## monoclinic Li4ScNbN4 in P2/m, No. 10, -3% strain along the [100] axis, no transverse cell relaxation
PET-MAD-S 1.6 (machine-learned potential) results
energy relative to the unstrained cell: 6.026 meV/atom
uniaxial stress, positive in tension: -7.174 GPa

## monoclinic NbWHf2O8 in Cm, No. 8, lattice fixed to that of NbWTi2O8
r2SCAN+D3(BJ)-ATM results
density of states within about 0.4 eV of the Fermi level: 0.147 states/eV per atom

## hexagonal NdAuAl in P63/mmc, No. 194
r2SCAN+D3(BJ) results
remark: doubtful: it includes the strain energy of another functional's geometry
formation energy: -0.68 eV per atom

## WC-type NbN in P-6m2, No. 187
PET-MAD-S 1.6 (machine-learned potential) results
volume: 11.0 Å³ per atom
experimental value: volume 10.44 Å³/atom (diffraction)

## monoclinic Cd4SSe2Te in Cm, No. 8, -3% strain along the [010] axis, no transverse cell relaxation
PBE results
remark: doubtful
energy relative to the unstrained cell: 6.522 meV/atom

## Ge3Si3N8 in Pm
HSE06@PBE results
calculated band gap: 4.82 eV

## monoclinic HfGeSiN4 in Pm, No. 6
PBEsol results
mean distance from the Hf site to its 4 nearest neighbours: 2.003 Å

## zinc blende ZnS in F-43m, No. 216, +0.8% (001) biaxial strain
GLLB-SC results
calculated smallest direct gap: 3.650 eV
experimental value: unstrained ZnS (sphalerite, F-43m): band gap 3.6 eV